formula; symmetry; system; functional; V/N [Å^3/atom]; experiment
cadmium metaarsenate (CdAs2O6); P-31m, no. 162; (0001) biaxial strain, ε = +0.75%; DFT (LDA); 11; unstrained CdAs2O6 (P-31m): volume 10.91 Å³/atom (293 K, diffraction)